Simulation summary

compound, symmetry, case, theory, remark, work function [eV], expt.
(10-10)-oriented Al3 Pd1 Rh2 Zr3 surface, "P-62m, #189", 12.3 Å thick film, TASK, -, 3.4, -
SrNiCu2, R-3m, "(11-20) surface, 4.1 Å film", PBEsol, -, 3.9, -
(100)-oriented La4 O1 Sn2 surface, "I4/mmm, #139", 7.2 Å thick film, HSE06, -, 2.9, -
(001)-oriented Ag4 Cu1 surface, "C2/c, #15", 6.9 Å thick film, HSE06, -, 4.4, -
NbCuAl, I4mm, "(110) surface, 12.2 Å film", HSE06, -, 4.2, -
(100)-oriented Au3 Pd4 Sc1 surface, "I4/mmm, #139", 6.1 Å thick film, PBEsol, -, 4.9, -
(11-20)-oriented C4 Si1 Ta2 Ti1 surface, "P3m1, #156", 6.5 Å thick film, PBEsol, -, 3.9, -
NbNiGe, I4/mmm, "(001) surface, 19.3 Å film", HSEsol, -, 3.4, -
MgY3Pd2CuAl2, Amm2, "(110) surface, 3.8 Å film", HSE06, -, 2.8, -
Cr3Al4, I4/mmm, "(100) surface, 6.0 Å film", AM05, "doubtful: the cells may be in different spin or electronic states, so their differences needn't come from the stated change", 3.7, -
(001)-oriented Fe1 P1 Te1 surface, "P21/c, #14", 5.5 Å thick film, HISS, -, 4.7, -
(11-20)-oriented Au1 Ba2 Ca1 surface, "R3m, #160", 8.9 Å thick film, SOGGA, -, 2.3, -
Co3PtPd2, -, "(100) film, about 11 Å thick (on the ordered crystal's own axes), with Cu for the outermost Pd", HISS, -, 4.0, -
In3 Pd2, -, "(100)-cut slab, roughly 11 Å in thickness, outermost In sites occupied by Sn", HSE06, -, 4.6, -
BaAg3Sn, I4mm, "(100) surface, 9.9 Å film", r2SCAN, -, 3.5, -
Hf1 Mn2 P2, -, "(100)-cut slab, ~8 Å thick, indexed on the ordered crystal's axes, outermost Mn replaced by Fe", PBEsol, -, 4.6, -
(110)-oriented Bi3 Ca2 In2 surface, "C2/m, #12", 8.7 Å thick film, HSE03, -, 3.9, -
(110)-oriented Ca1 Ir2 Sn2 surface, "P4/nmm, #129", 8.7 Å thick film, r2SCAN, -, 4.2, -
(100)-oriented C1 P1 Zr3 surface, "Cmcm, #63", 6.9 Å thick film, PBEsol, -, 3.4, -
(001)-oriented Ta5 Ti1 W6 surface, "Immm, #71", 6.8 Å thick film, vdW-DF2, -, 4.5, -
(110)-oriented Ir4 Zn5 surface, "I4/mmm, #139", 5.6 Å thick film, HSEsol, -, 5.3, -
Cu1 Nb1 Pt1, -, "(11-20)-cut slab, roughly 9 Å in thickness, outermost Cu sites occupied by Ni", PBEsol, -, 4.8, -
(10-10)-oriented As2 Ti6 Zn1 surface, "P-62m, #189", 11.9 Å thick film, r²SCAN+D3(BJ), -, 3.9, -
(110)-oriented Pt1 Rh2 V3 surface, "P4/mmm, #123", 7.6 Å thick film, r2SCAN, -, 4.7, -
Ta5Rh4Pd, P4/mmm, "(101) surface, 5.6 Å film", HSE03, -, 4.2, -
(110)-oriented Cu2 Hf1 In1 surface, "Fm-3m, #225", 6.7 Å thick film, LDA, -, 4.8, -
(100)-oriented Ba1 Ca1 La1 surface, "P4/nmm, #129", 9.8 Å thick film, PBEsol, -, 2.6, -
(10-10)-oriented Fe6 Ge2 Si1 surface, "P-62m, #189", 22.3 Å thick film, HSEsol, -, 4.6, -
Pt1 Se8 Sn1 V2, "C2/m, #12", "nanosheet, thickness of 2 layers", LDA, "doubtful: the cells may differ in a second way, such as a distortion that only some of them made, so their differences needn't come from the stated change", 5.5, -
GeC (germanium carbide), "P-6m2, #187", "(11-20) surface, 6.4 Å thick film", PBEsol, -, 4.7, -
(010)-oriented pyrite palladium diselenide surface, -, 12.0 Å thick film, optB88-vdW, -, 5.0, "PdSe2 (puckered pentagonal layered, Pbca): work function 4.88 eV (film, 20 layers, Kelvin probe force microscopy)"
(110)-oriented In1 Ni1 Sc2 surface, "P4/mmm, #123", 6.7 Å thick film, PBEsol, -, 3.8, -